When ScIn2Al2N5 (space group R3m, #160) (R3m chemical order, 30% hetero-pairs) is calculated with PET-OMat-S (machine-learned potential), the volume is 14 Å³/atom.
We ran HSE06+D3 on C6H10Cl4N4Pt (space group P-1) (at 0.5 GPa) and found that its volume is 12 Å³/atom. Measurements on C6H10Cl4N4Pt (P-1) at ambient pressure find a volume of 12.77 Å³/atom (293 K, diffraction).
We ran hybrid DFT (HSE06) on Rb2SbSeCl5 (space group I4mm, #107) and found that its enthalpy of formation is -1.2 eV/atom.
We ran hybrid DFT (HSE06) on ZrTa2Fe3 (space group P4/mmm, #123) (remark: doubtful) and found that its volume is 16 Å³/atom.
We ran PBEsol+DMFT on WRu2Ni (space group P4/mmm, #123) and found that its calculated band gap is 0.0 eV.
We ran hybrid DFT (HSE06) on AlB2-type BaGa2 and found that its density of states N(E) averaged over approximately EF ± 0.2 eV is 0.455 states/eV per atom, its G_Hill is 29.21 GPa, its VRH-averaged elastic modulus E is 70.25 GPa, its c11 is 88.94 GPa, its c12 is 25.99 GPa and its c13 is 14.20 GPa.
When GaScB2N4 (space group I-4m2, #119) is calculated with PET-OMAD-S (machine-learned potential) (remark: doubtful: it relaxed to a cell whose proportions differ from the given one's by over 8%), the enthalpy of formation is -0.4 eV/atom.
When VNiBi (space group P63/mmc) is calculated with optB88-vdW (remark: not the ground state; doubtful: it includes the strain energy of another functional's geometry), the enthalpy of formation is 0.3 eV/atom.
We ran hybrid DFT (HSE06) on WMoPt2 (space group P4/mmm, #123) and found that its density of states N(E) averaged over approximately EF ± 0.2 eV is 0.515 states/eV per atom and its Fermi-surface average of vF is 6.363 10⁵ m/s.
When mercurous iodide (space group I4/mmm, #139) is calculated with evGW0@r2SCAN, the calculated band gap is 3.1 eV. Experimentally, it has a band gap of 2.37 eV (at 300 K, by optical absorption, on a single crystal).
We ran vdW-DF-cx on ZnCu4In (space group F-43m, #216) (lattice fixed to that of MgCu4In) and found that its density of states N(E) averaged over approximately EF ± 0.2 eV is 0.420 states/eV per atom.
When CdPb2SnTe3S (space group Pm, #6) is calculated with DFT (PBEsol), the volume is 29 Å³/atom.
We ran DFT (r2SCAN) on AgGaSe2O8 (space group C2/m) (+2.4% uniaxial strain along [001]) and found that its me* is 0.42 m0.
When Sc8Au6InSn (space group C2/m, #12) is calculated with BLYP, the density of states N(E) averaged over approximately EF ± 0.4 eV is 0.891 states/eV per atom.
When Rb2CuCrI6 (space group P-3m1) is calculated with DFT (PBEsol), the enthalpy of formation is -0.9 eV/atom.
When SrCa2In2As4 (space group P1) (Cm order) is calculated with DFT (PBEsol), the volume is 28 Å³/atom.
When Tl2AgSb (space group Amm2, #38) is calculated with DFT (PBEsol) (remark: doubtful), the Fermi-surface average of vF is 7.762 10⁵ m/s.
When CaMgSb (space group I4/mmm, #139) is calculated with DFT (r2SCAN), the enthalpy of formation is -0.9 eV/atom.
When In2Ge3S3Te3 (space group R3m, #160) is calculated with r2SCAN+rVV10, the unit-cell parameter a is 3.987 Å, the lattice parameter c is 60.08 Å, the density is 5.580 g/cm^3 and the ⟨dNN⟩ is 2.693 Å.
When RbSeO4F (space group P-1) (on the lattice of RbSO4F) is calculated with hybrid DFT (HSE06), the calculated minimum direct band gap is 5.219 eV.
When C22H24S2 (space group P-1, #2) (at p = 3 GPa) is calculated with r2SCAN+rVV10, the me* is 3.67 m0.
We ran DFT (PBEsol) on URh2Si2 (space group Fmmm) (+1.5% biaxial strain in the (110) plane) and found that its volume is 16 Å³/atom. Measurements on unstrained URh2Si2 (I4/mmm) find a volume of 16.10 Å³/atom (diffraction).
We ran DFT (PBEsol) on Cs2Ge2Se5 (space group P2_1/c, #14) and found that its me* is 0.42 m0.
When Lu2NO (space group P4/mmm, #123) is calculated with DFT (PBEsol), the volume is 13 Å³/atom.
We ran PBEsol+DMFT on BaRu2SiP (space group I4mm) and found that its largest screened d-shell local moment in the paramagnetic phase is 0.000 μB, its highest instantaneous on-site magnetic moment of the d electrons is 1.410 μB and its mass enhancement m*/m is 1.092.
We ran DFT (PBEsol) on Mn2In3 (space group P4/m, #83) (remark: not the ground state) and found that its density of states N(E) averaged over approximately EF ± 0.2 eV is 0.601 states/eV per atom, its spin polarisation in the vicinity of the Fermi level is -28.57 %, its G_Hill is 32.88 GPa, its VRH-averaged elastic modulus E is 85.62 GPa, its c11 is 113.5 GPa and its c12 is 56.24 GPa.
When LaCo2Ga2 (space group P4/nmm) is calculated with PET-OMat-S (machine-learned potential), the enthalpy of formation is -0.4 eV/atom.
We ran hybrid DFT (HSE06) on iron indium sulfide (space group I-4, #82) and found that its largest single-site spin moment (m_max) is 3.474 μB.
When V2Ni (space group I4/mmm) is calculated with DFT-LDA, the volume is 12 Å³/atom.
When KBaHgSb (space group P4/nmm, #129) is calculated with hybrid DFT (HSE06), the median ħω of optical transitions is 2.417 eV.
We ran DFT (r2SCAN) on Sc2Si3 (space group Immm, #71) (lattice fixed to that of Sc2Ge3) and found that its density of states N(E) averaged over approximately EF ± 0.2 eV is 0.403 states/eV per atom.
When AuCN (space group R3m) is calculated with HSE06+D3, the volume is 21 Å³/atom.